DFT results

Formula & Symmetry & Case & lab value & Theory & Remark & Result \\
\hline
Mg3BN3 & P4/mmm & Ca substituting for Mg (5-fold site), 1 in 24 & - & HSE06 hybrid DFT & - & computed widest gap near the Fermi level 1.423 eV; computed gap between filled and empty levels 1.423 eV \\
LiCuIn2S4 & I-4 & - & - & HSE06 hybrid DFT & - & computed widest gap near the Fermi level 2.009 eV; computed gap between filled and empty levels 2.009 eV \\
FrTl2F7 & Cmmm & neutral vacancy on the thallium sublattice, cell size N_atoms = 30 & - & DD-r2SCANH & doubtful & computed widest gap near the Fermi level 4.558 eV \\
Ba3InSe4Br & Fmmm & antimony substituting for selenium, sublattice concentration 1/16 & - & HSE12s & - & computed widest gap near the Fermi level 1.109 eV; computed gap between filled and empty levels 1.109 eV; net spin moment of the cell 1 μB; largest spin moment on one atom 0.291 μB \\
MgCdGe2P4 & I-4 & sulfur substituting for phosphorus, sublattice concentration 1/16 & - & r2SCAN meta-GGA & - & computed widest gap near the Fermi level 1.160 eV; computed gap between filled and empty levels 0.000 eV \\
Ba2ZrSnO6 & Fm-3m & neutral zirconium on the tin site, cell size N_atoms = 40 & undoped BaZr0.5Sn0.5O3 (alloy, Pm-3m): band gap = 4.2 eV (UV-vis diffuse reflectance at room temperature) & DFT (PBEsol) & - & computed widest gap near the Fermi level 3.921 eV; computed gap between filled and empty levels 3.921 eV \\
Mg2Y3CrS8 & R-3m & - & - & HSEsol & - & computed widest gap near the Fermi level 1.944 eV; computed gap between filled and empty levels 1.944 eV; largest spin moment on one atom 3.067 μB \\
Pb5SnS2Te4 & Pm & bismuth substituting for lead (site 3 of 5), sublattice concentration 1/10 & - & HSE06 hybrid DFT & - & computed widest gap near the Fermi level 0.630 eV; computed gap between filled and empty levels 0.000 eV \\
O1-NiO2 & - & beryllium substituting for oxygen, sublattice concentration 1/18 & - & HSE06+D3 & - & computed widest gap near the Fermi level 1.789 eV; computed gap between filled and empty levels 1.789 eV; net spin moment of the cell 2 μB; largest spin moment on one atom 0.725 μB \\
Mg6TiO8 & Fm-3m & gallium substituting for magnesium, with 16.7% gallium & - & HSE06 hybrid DFT & - & computed widest gap near the Fermi level 3.095 eV; computed gap between filled and empty levels 1.177 eV; net spin moment of the cell 1 μB; largest spin moment on one atom 0.840 μB \\
ScGeSbTe4 & P1 & neutral vacancy on the tellurium sublattice (next to 1 Ge, 1 Sb and 2 Sc), cell size N_atoms = 28 & - & HSE06 hybrid DFT & - & computed widest gap near the Fermi level 0.283 eV; computed gap between filled and empty levels 0.283 eV \\
CdAl4Sb4S & Cm & Bi substituting for Sb (site 2 of 4), 1 in 12 & - & revPBE0 & - & computed widest gap near the Fermi level 1.982 eV; computed gap between filled and empty levels 1.982 eV \\
RbNa5As2 & Immm & - & - & HSE06 hybrid DFT & - & computed widest gap near the Fermi level 0.382 eV; computed gap between filled and empty levels 0.382 eV \\
Bi3InSb2Te9 & - & neutral vacancy on the tellurium sublattice (site 7 of 9) in a sheet, cell size N_atoms = 30 & - & DFT (PBEsol) & - & computed widest gap near the Fermi level 0.267 eV; computed gap between filled and empty levels 0.267 eV \\
Sc2S3 & Fddd & cadmium substituting for scandium (site 1 of 2), sublattice concentration 1/16 & undoped Sc2S3 (Fddd): band gap = 2.8 eV & optB88-vdW & - & computed widest gap near the Fermi level 1.114 eV; computed gap between filled and empty levels 0.000 eV \\
Cd2Zn4STe5 & P1 & neutral vacancy on the cadmium sublattice (next to 1 S and 3 Te), cell size N_atoms = 24 & - & HSE06 hybrid DFT & - & computed widest gap near the Fermi level 1.812 eV; computed gap between filled and empty levels 0.000 eV \\
Sb2Se2Te & R-3m & S substituting for Te, 1 in 7 & - & CAM-B3LYP & - & computed widest gap near the Fermi level 2.651 eV; computed gap between filled and empty levels 2.651 eV \\
Sn2ZnO3 & Pmmn & neutral O vacancy (next to 3 Sn and 1 Zn), 24-atom cell & - & MGGAC & - & computed widest gap near the Fermi level 0.413 eV; computed gap between filled and empty levels 0.413 eV \\
Al3B4N7 & R3m & - & - & B3LYP & - & computed widest gap near the Fermi level 5.074 eV; computed gap between filled and empty levels 5.074 eV \\
BaLaNO & Pmc21 & - & - & DFT (PBEsol) & - & computed widest gap near the Fermi level 1.138 eV; computed gap between filled and empty levels 1.138 eV \\
perovskite BaSnO3 & - & hafnium substituting for tin, sublattice concentration 1/8 & undoped BaSnO3 (perovskite, Pm-3m): band gap = 3.0 eV (approximate) & DFT (PBEsol) & - & computed widest gap near the Fermi level 1.637 eV; computed gap between filled and empty levels 1.637 eV \\
Sr2ZrGeO6 & Fm-3m & - & - & DFT-LDA & - & computed widest gap near the Fermi level 4.181 eV; computed gap between filled and empty levels 4.181 eV \\
Na2AuBi & Cmcm & antimony substituting for bismuth, sublattice concentration 1/8 & - & DFT-LDA & - & computed widest gap near the Fermi level 0.203 eV; computed gap between filled and empty levels 0.203 eV \\
Cd2OSe & I-42d & bismuth substituting for cadmium, sublattice concentration 1/16 & - & HSE06 hybrid DFT & - & computed widest gap near the Fermi level 1.254 eV; computed gap between filled and empty levels 0.000 eV \\